Simulation summary

MS1 predicts that TiVIr₆ in P6̄m2 (under an applied pressure of 10 GPa) has a density of states N(E) averaged over approximately E_F ± 0.2 eV of 0.568 states/eV per atom.
PBEsol+DMFT gives Mn₂CoGe in P4/mmm ((001) in-plane biaxial strain of -3%) a calculated band gap E_g of 0.0 eV.
DFT (r2SCAN) predicts that Re₃Fe₃Ga₂ in Pmmm has a net spin moment of 1.0 μB/atom.
r2SCAN+D3(BJ) gives TaPt₄S₇Se₃ in P3m1 a density of states N(E) averaged over approximately E_F ± 0.4 eV of 0.191 states/eV per atom.
DFT (r2SCAN) gives Pb₂SnTiO₆ in Fm3̄m ((001) in-plane biaxial strain of +2.25%) a density of 8.470 g/cm3, an average nearest-neighbour interatomic distance of 2.152 angstrom, a shortest bond length from O to its first coordination sphere of 1.922 angstrom, a first-shell O bond distance (max.) of 2.092 angstrom and a (001) out-of-plane strain of -1.612 %.
hybrid DFT (HSE06) gives PtCuGaAl in F-43m a heat of formation of -0.6 eV/atom.
r2SCAN+rVV10 gives K₂TiN₂ in P3̄m1 ((0001) in-plane biaxial strain of +2.4%) a density of states N(E) averaged over approximately E_F ± 0.2 eV of 0.479 states/eV per atom, a strain energy of 11.51 meV/atom and an avg. in-plane stress (+ = tension) of 4.142 GPa.
HISS gives AgSb₂Br₁₂ in P1̄ ((001) biaxial strain, ε_∥ = +2.4%, ε_⊥ = 0) a density of states N(E) averaged over approximately E_F ± 0.4 eV of 0.189 states/eV per atom.
hybrid DFT (HSE06) predicts that Fe₁₃CoIr₂ in P4/mmm has a net spin moment of 2.7 μB/atom.
revM06 predicts that pyrochlore indium disilicate ((001) in-plane biaxial strain of +1%) has a calculated band gap E_g of 5.7 eV.
HSE06+D3 predicts that HP1-SiS2 in P21/c has a unit cell dimension a of 6.399 angstrom, a length of lattice vector b of 7.884 angstrom, a lattice parameter c of 5.863 angstrom, a density of 2.133 g/cm3, an average nearest-neighbour interatomic distance of 2.123 angstrom and a lattice angle β of the conventional cell of 103.9 °. Measurements on SiS2 (orthorhombic, Ibam) find a density of 2.04 g/cm³.
HSE06+D3 gives ZrSe₂O₆ in P3̄m1 ((0001) in-plane biaxial strain of -1.5%) (remark: doubtful: it relaxed to a cell whose proportions differ from the given one's by over 8%) a cell volume per atom of 17 A^3/atom.
PBEsol+SOC predicts that CrMn2I6 in C2/m has a largest local magnetic moment (spin contribution) of 4.353 μ_B and a largest orbital moment magnitude on any atom of 0.057 μ_B.
AM05 predicts that RhCu₅ in Amm2 (remark: doubtful: it includes the strain energy of another functional's geometry) has an energy per atom referenced to the C2/m structure of 18.15 meV/atom.
PBEsol+SOC gives FePb in P6/mmm (uud spin arrangement) a density of states N(E) averaged over approximately E_F ± 0.2 eV of 1.216 states/eV per atom, a largest local magnetic moment (spin contribution) of 2.055 μ_B, a largest orbital moment magnitude on any atom of 0.102 μ_B and an energy relative to the FM-initialized state of 171.3 meV per Fe atom.
DFT (r2SCAN) predicts that YPt₅As in P4/mmm has a cell volume per atom of 17 A^3/atom.
DD-PBE0 predicts that KHCl₂ in I4/mcm has a calculated band gap E_g of 8.8 eV.
hybrid DFT (HSE06) gives Ba₂CoOsO₆ in P4/mmm (P4/mmm ordered phase, 67% dissimilar pairs) a density of states N(E) averaged over approximately E_F ± 0.4 eV of 0.140 states/eV per atom, a DOS spin polarization near E_F of 36.04 % and a largest local magnetic moment (spin contribution) of 3.135 μ_B.
DFT (PBEsol) predicts that TiCrIrZn in F4̄3m (noncoplanar tetrahedral spin state) has an average nearest-neighbour interatomic distance of 2.616 angstrom.
hybrid DFT (HSE06) predicts that Cd₄Sb₂Se in I4/mmm has a density of states N(E) averaged over approximately E_F ± 0.2 eV of 0.316 states/eV per atom.
DFT (PBEsol) predicts that SrMgLi₂Ga₂ in P3̄m1 has a heat of formation of -0.2 eV/atom.
PBEsol+DMFT predicts that CrNi7 in Fm-3m has a calculated band gap E_g of 0.0 eV.
PBEsol+DMFT gives Mn₄Co₅ in I4/mmm a largest persistent d-electron local moment in the paramagnet of 2.734 μ_B and a max. d-shell μ_inst of 3.125 μ_B.
DFT (PBEsol) gives U₂Rh₂Sn in P4/mbm a DOS spin polarization near E_F of 60.96 % and a largest local magnetic moment (spin contribution) of 1.055 μ_B. When it is measured, the ordered moment is 0.5 μB (single crystal, for U, single-crystal neutron diffraction).
MACE-MPA-0 (machine-learned potential) predicts that Sr₂Ag₂PSb in P6̄m2 has a lowest ω_opt(Γ) (< 0 if imaginary) of 48.33 1/cm.
DFT (PBEsol) gives CuHg2AlSe4 in Cm (+1% uniaxial strain along [001]) a cell volume per atom of 25 A^3/atom.
hybrid DFT (HSE06) gives Sr2AsBr in R-3m (on the lattice of Sr2AsCl) a calculated band gap E_g of 2.0 eV.
MACE-MPA-0 (machine-learned potential) predicts that Rh₃NiGa₂ in P3̄m1 ([11̄00] axis strained uniaxially by -2%) has a strain energy of 2.778 meV/atom and an applied uniaxial stress (σ > 0 for tension) of -3.488 GPa.
DFT (r2SCAN) predicts that BeAg₂GeSe₄ in Ama2 has a heat of formation of -0.3 eV/atom.
hybrid DFT (HSE06) gives Mg2ScTaO6 in R3 a heat of formation of -3.2 eV/atom.
r2SCAN+D3(BJ) gives Bi₂PTe₃ in Cm a heat of formation of 0.0 eV/atom.
DFT (PBEsol) predicts that Ba₂GaNbO₆ in P4/mmm ([100] axis strained uniaxially by -0.8%) has a cell volume per atom of 13 A^3/atom.